C16H23N3O5 (P1): theory against experiment

### Volume
| source | value | notes |
|---|---|---|
| expt. | 8.88 Å³/atom | 120 K, diffraction |
| r2SCAN+rVV10 | 8.44 Å³/atom | calculated |